First-principles data

formula  symmetry  system  measured  method  remark  result
CaSi6  Cmcm  -  -  PBE+D3  -  computed VBM–CBM gap 0.00 eV
WO3  Pm-3m  -  -  PBEsol  without LO-TO splitting  highest-frequency Γ mode without LO–TO splitting 589 cm^-1
H2CdO2  P-3m1  -1% uniaxial strain along [0001]  -  GW (G0W0 from PBE)  -  computed Eg (direct) 3.768 eV
Sr3HfZr2O9  P4/mmm  +2% uniaxial strain along [001]  -  revTPSS  -  computed VBM–CBM gap 3.43 eV
Ag6ZnAl  P4/mmm  with the lattice vectors of Ag6ZnIn  -  PBE  -  ⟨dNN⟩ 2.937 Å; average nearest-neighbor distance at the 12-coordinate Al site 2.940 Å
Zr3WGe3Si5  P2  -  -  r2SCAN  -  volume 16.2 Å³ per atom
Ni3Ag3Sn2  Pm  -  -  PBE  -  E_form 0.02 eV per atom
Ru2PtAg  P3m1  ε_biax = +1.5% in the (0001) plane  -  PBEsol  -  volume 14.8 Å³ per atom
ordered Zr0.5Ti0.5S2  P-3m1  -  -  LDA  -  volume 19.1 Å³ per atom
ordered In0.5Ga0.5P0.25As0.5Sb0.25  Pmm2  ε_[001] = +1.6%, uniaxial  -  PBEsol  -  distance from arsenic to the furthest atom in its first coordination sphere 2.629 Å; mean transverse strain ε_trans -0.539 %
NaMnO2  P-1  at 4.5 gigapascals  -  r2SCAN+rVV10  -  electron band mass 1.29 m0
Ta2WCN2  Pm  ε_biax = -1.2% in the (010) plane  -  LDA  -  density of electronic states g(E) within roughly 0.2 eV on either side of the Fermi level 0.141 states/eV per atom
ordered Sn0.5Si4.5C  P3  ε_biax = -1% in the (0001) plane  -  HSE06@PBE  -  computed VBM–CBM gap 1.28 eV
Ni2CuAl3  P4mm  ε_[001] = +2.4%, uniaxial  -  PBE  -  density of electronic states g(E) within roughly 0.2 eV on either side of the Fermi level 0.347 states/eV per atom
Ti3PtSi4  Pm  +3% biaxial strain in the (001) plane  -  PBEsol  -  lattice parameter a 5.072 Å; b-axis lattice constant 3.828 Å; lattice constant c 6.081 Å; D_calc 6.357 g/cm3; ⟨dNN⟩ 2.509 Å; shortest Pt nearest-neighbour distance 2.476 Å
Ta2NbVO10  Pm  -  -  PBE  -  directional harmonic mean hole mass ⟨1/mh*⟩⁻¹ 3.126 m0
SiO2  C2  ε_biax = -2% in the (001) plane  unstrained SiO2 (P3221): volume = 13.03 Å³/atom (diffraction)  PET-OMAD-S (machine-learned potential)  -  volume 16.8 Å³ per atom
ordered WSe1.5Te0.5  P-3m1  applied [1-100]–[11-20] shear of +5.4%  -  HSE06@PBE  -  computed Eg (direct) 1.808 eV
BiSbI6  -  freestanding sheet  -  WC  -  E_form -0.70 eV per atom
Ti3Mo  Fm-3m  -  -  PBE  -  bulk modulus 135 GPa
GeSc2Te4  R3m  -  -  rev-vdW-DF2  -  volume 28.9 Å³ per atom
SnPbO3  Amm2  -  SnPbO3 (Fd-3m): band gap = 2.8 eV (powder, UV-vis diffuse reflectance)  WC  -  computed Eg (direct) 2.744 eV
InI  -  freestanding sheet  -  LDA  -  electron affinity (EA) 2.86 eV
PtNi3PbSi  P3m1  on the lattice of PtNi3GeSi  -  PBEsol  -  ⟨dNN⟩ 2.360 Å; average Pb-site bond length (first coordination sphere) 2.637 Å